Calculated properties

According to rMS-RPBEl, WRu2Ni (P4/mmm, tetragonal) has a mean atomic volume of 13.3 A^3/atom.
At the OFR2 level, Hf4Ta4Ti7Mn (P-43m) shows a mean atomic volume of 17.7 A^3/atom.
At the SCAN+rVV10 level, ST12 Ge shows a mean atomic volume of 20.5 A^3/atom. In experiments on Ge (P43212), the volume is 20.45 Å³/atom (diffraction).
According to SevenNet-l3i5 (machine-learned potential), NiCu4Al2 (R-3m) (+1.6% uniaxial strain along [11-20]) has a mean atomic volume of 12.7 A^3/atom.